Simulation summary

formula  space group  system  method  result  expt.
LiNiF3  R3c, No. 161  -  PBE+U  low-frequency dielectric constant 7.7  -
Mn2BeB2  I4_1/amd, No. 141  -  DFT (r2SCAN)  heat of formation -0.34 eV per atom  -
LiNi2O4  Fd-3m  double counting: following, kelvin: 600  PBEsol+DMFT at 600 K  smaller of the magnetic-ion shares of the valence and conduction band edge states in DMFT, taken as 0 when no gap exists or a wide band sets it 0.0 %  -
CsFeTiO4  F-43m, No. 216  -  r2SCAN+U+rVV10  cell volume per atom 21.6 A^3/atom  -
SnSe  P4/nmm, No. 129  -  vdW-DF-cx  net spin moment 0.00 μ_B/atom  -
vacancy-ordered double perovskite Cs2TeCl6  -  -  an optimally tuned hybrid with spin-orbit coupling  calculated bandgap energy 4.31 eV  optical gap 2.51 eV (powder, optical absorption edge)
V5Co2B12  Immm, No. 71  -  DFT (r2SCAN)  calculated bandgap energy 0.00 eV  -
ZnZrN2  P6_3mc, No. 186  -  r2SCAN+rVV10  heat of formation -1.17 eV per atom  -
CsK2  P6_3/mmc, No. 194  -  DFT (r2SCAN)  calculated bandgap energy 0.00 eV  -
RbCu2Br3  Cmcm, No. 63  -  HSEsol  calculated smallest valence-to-conduction band separation at the same k-point 3.25 eV; crystal density 4.51 g/cc; energy above the lowest-energy combination of other phases -9 meV per atom  -
SmPd5As  P4/mmm, No. 123  -  DFT (PBE)  crystal density 10.18 g/cc; energy above the lowest-energy combination of other phases -19 meV per atom; electronic DOS g(E_F) 0.40 per eV per atom  -
CsCrF4  P4/mmm, No. 123  -  r2SCAN+U  heat of formation -3.11 eV per atom  -
half-Heusler TaFeSb  -  -  DFT (r2SCAN)  net spin moment 0.00 μ_B/atom  -
Li3Mn2In3O8  R3m, No. 160  -  r2SCAN+U  net spin moment 0.00 μ_B/atom  -
ZnMn3O4  P-1, No. 2  -  r2SCAN+U  cell volume per atom 13.6 A^3/atom  -
UNi2Si2  P4/nmm, No. 129  -  DFT (r2SCAN)  heat of formation -0.70 eV per atom  -
KClO3  Pnma, No. 62  -  DFT (PBEsol)  cell volume per atom 17.4 A^3/atom  volume 17.35 Å³/atom (296 K, diffraction)
Ba3NiS5  P63/m  -  DFT (r2SCAN)  crystal density 4.60 g/cc; energy above the lowest-energy combination of other phases 90 meV per atom; E_coh 4.51 eV per atom  -
LaCo2Ge2  I4/mmm, No. 139  double counting: fixed, kelvin: 600  PBEsol+DMFT at 600 K with a fixed double counting  smaller of the magnetic-ion shares of the valence and conduction band edge states in DMFT, taken as 0 when no gap exists or a wide band sets it 0.0 %  -
V2Be3B  Cmcm, No. 63  -  DFT (r2SCAN)  net spin moment 0.04 μ_B/atom  -
Cs2SnSe3  C2/m, No. 12  -  DFT (r2SCAN)  crystal density 4.17 g/cc; energy above the lowest-energy combination of other phases -42 meV per atom; E_coh 3.15 eV per atom  -
NiAs-type MgTe  P63/mmc  -  HSEsol  heat of formation -1.01 eV per atom  MgTe (P63mc): formation enthalpy -208 kJ/mol (powder, tabulated experimental enthalpy)
PbTaO4  C2/c, No. 15  -  r2SCAN+rVV10  crystal density 9.61 g/cc; energy above the lowest-energy combination of other phases 37 meV per atom; E_coh 6.13 eV per atom  -
CsTl2F7  I4/mmm, No. 139  -  DFT (r2SCAN)  crystal density 7.10 g/cc; energy above the lowest-energy combination of other phases 106 meV per atom; E_coh 3.23 eV per atom  -
Pt3Ag3In8Al4  P4/mmm  -  DFT (r2SCAN)  energy above the lowest-energy combination of other phases 44 meV per atom; electronic DOS g(E_F) 0.37 per eV per atom  -
Ba2TiPoO6  Pmmn, No. 59  -  hybrid DFT (HSE06)  calculated smallest valence-to-conduction band separation at the same k-point 3.67 eV; crystal density 6.98 g/cc; energy above the lowest-energy combination of other phases 36 meV per atom  -
PbScO2F  Imma, No. 74  -  DFT (r2SCAN)  net spin moment 0.00 μ_B/atom  -
MnF3  C2/m, No. 12  -  r2SCANh  net spin moment 0.00 μ_B/atom  -
La2MnVO6  R-3, No. 148  -  r2SCAN+rVV10  net spin moment 0.60 μ_B/atom  -
Li7Fe6O13  P1, No. 1  -  hybrid DFT (HSE06)  calculated smallest valence-to-conduction band separation at the same k-point 1.59 eV; crystal density 4.25 g/cc  -
NbVO4  I4_1md, No. 109  -  r2SCAN+rVV10  calculated smallest valence-to-conduction band separation at the same k-point 0.42 eV  -
LaSnP2  P4/nmm, No. 129  -  DFT (PBE)  cell volume per atom 26.2 A^3/atom  -